First-principles data

When gallium(III) nitride (GaN) (at 6 GPa) is calculated with HSE06@PBE, the theoretical energy gap is 3.44 eV. Experiment gives GaN (P63mc) at ambient pressure a band gap of 3.34 eV.
We ran vdW-DF-cx on VTiNbN3 (I4mm, No. 107) and found that its theoretical energy gap is 0.00 eV.
When indium(III) phosphide (InP) (+0.75% biaxial strain in the (111) plane) is calculated with WC, the theoretical energy gap is 0.44 eV. In experiments on unstrained InP (F-43m), the band gap is 1.35 eV (300 K).
We ran DFT-PBEsol on HfNiGe (F-43m) (-3.6% biaxial strain in the (001) plane) and found that its theoretical energy gap is 0.46 eV.
We ran LAK on zinc(II) selenide (ZnSe) (+1% biaxial strain in the (111) plane) and found that its theoretical energy gap is 2.00 eV. Measurements on unstrained ZnSe (F-43m) find a band gap of 2.6 eV (300 K).
When cubic boron arsenide (F-43m, No. 216) (+1.5% biaxial strain in the (001) plane) is calculated with DFT-HSE06, the theoretical energy gap is 1.57 eV. In experiments on unstrained BAs (zincblende, F-43m), the band gap is 1.82 eV.
When HfTiC2 (P4/nmm, No. 129) is calculated with DFT-PBEsol, the theoretical energy gap is 0.00 eV.
When NaN3 (R-3m) is calculated with AM05, the theoretical energy gap is 4.09 eV.
We ran HSE06@PBE on cubic barium fluoride and found that its theoretical energy gap is 8.89 eV. When it is measured, the band gap is 10.6 eV (probably a direct gap, at 298 K, by two-photon absorption).
When gallium(III) phosphide (GaP) (at 0.5 GPa) is calculated with HSE06@PBE, the theoretical energy gap is 2.24 eV. In experiments on GaP (F-43m), the band gap is 2.24 eV (p-type).
We ran GW (G₀W₀@PBEsol) on Li3Sb (Fm-3m) (-1.6% uniaxial strain along [110]) and found that its theoretical energy gap is 1.23 eV. As measured, unstrained Li3Sb (β, Fm-3m) has a band gap of 1.25 eV.
When W2RuCu (I4/mmm) is calculated with WC, the theoretical energy gap is 0.00 eV.